[PBEsol] tetragonal ordered MgSe0.4Te0.6 (I-4m2): volume = 30 Å³ per atom
[rVV10] orthorhombic CuO2SSi (Pmc2_1), under an applied pressure of 2 GPa: volume = 14 Å³ per atom
[r²SCAN] ZrNi6Si4 (P-6m2): volume = 12 Å³ per atom
[rev-vdW-DF2] Pt3S4Se2 (P3m1): volume = 19 Å³ per atom
[PBEsol] tetragonal Mo-Rh compound Mo7Rh (P4/mmm): volume = 15 Å³ per atom
[PET-OMat-S (machine-learned potential)] tetragonal Zr-Ag-Cu compound Zr2AgCu (P4mm): volume = 19 Å³ per atom
[r²SCAN] rhombohedral lithium scandium niobium oxide (LiSc2NbO6) (R3), +4.5% isotropic strain within the (0001) plane: volume = 12 Å³ per atom
[r2SCAN+D3(BJ)] gamma-H4NBr (P4/nmm), +1.5% uniaxial strain along [100]: volume = 11 Å³ per atom; vs experiment: unstrained H4NBr (P4/nmm): volume = 11.70 Å³/atom (diffraction)
[optB88-vdW] TlO (I4/mmm): volume = 22 Å³ per atom
[r2SCAN+SOC] Ca4PdPtAu2P4 (Imm2): volume = 20 Å³ per atom
[MACE-MPA-0 (machine-learned potential)] hexagonal calcium nickel silicide (CaNiSi2) (P6_3/mmc): volume = 17 Å³ per atom
[SG4] trigonal GeLu3S2 (P-3m1): volume = 20 Å³ per atom
[PBEsol] monoclinic Ba-Li-Al compound Ba2Li3Al (Cm): volume = 31 Å³ per atom
[r²SCAN] NbTiGe (P-62m): volume = 16 Å³ per atom
[r²SCAN] cubic lanthanum aluminum oxide (La6Al2O) (Fm-3m): volume = 29 Å³ per atom
[HSE06] hexagonal tantalum molybdenum nitride (Ta2MoN3) (P-62c): volume = 11 Å³ per atom
[AM05] hexagonal calcium zinc germanide (CaZnGe) (P6_3/mmc): volume = 21 Å³ per atom
[PBEsol] tetragonal AsFeO4 (I4_1md): volume = 9 Å³ per atom; vs experiment: AsFeO4 (P21/c): volume = 12.36 Å³/atom (diffraction)
[PBEsol] rhombohedral magnesium zinc oxide (Mg5ZnO6) (R32): volume = 11 Å³ per atom
[PET-MAD-S 1.6 (machine-learned potential)] tetragonal Sr-Au-Cu-Sn compound SrAu2CuSn (I-4m2): volume = 22 Å³ per atom
[r²SCAN] orthorhombic Mo-Ta-Nb-Al compound MoTaNbAl9 (Fmm2): volume = 15 Å³ per atom
[PBEsol] cubic iridium antimonide (IrSb2) (Fm-3m): volume = 22 Å³ per atom
[HSE06] orthorhombic scandium nickel silicide (Sc2Ni2Si) (Immm): volume = 15 Å³ per atom
[PBEsol] hexagonal As4Ca3P2Sr3 (P-62m): volume = 27 Å³ per atom
[PET-MAD-S 1.6 (machine-learned potential)] D019 Ir3Mo, +1.2% isotropic strain within the (11-20) plane: volume = 15 Å³ per atom; vs experiment: unstrained Ir3Mo (P63/mmc): volume = 14.29 Å³/atom (diffraction)
[EAM (force field)] tetragonal Ni-Cu-Al compound NiCuAl2 (P4/mmm): volume = 14 Å³ per atom
[optB88-vdW] GeIBr2 (C2/m): volume = 38 Å³ per atom
[HSE06] tetragonal AgCuHgS4Sn (I-4): volume = 23 Å³ per atom
[BEEF-vdW] monoclinic ordered Cs0.25Rb0.25K0.5CdAs (C2/m): volume = 34 Å³ per atom
[PBEsol] tetragonal lithium silver gallium sulfide (LiAgGa2S4) (I-42m), -1.2% isotropic strain within the (001) plane: volume = 20 Å³ per atom
[mBEEF] cubic strontium cadmium sulfide (Sr3CdS4) (Pm-3m): volume = 26 Å³ per atom
[r²SCAN] orthorhombic Co-Cu-Pd compound Co9CuPd2 (Immm): volume = 12 Å³ per atom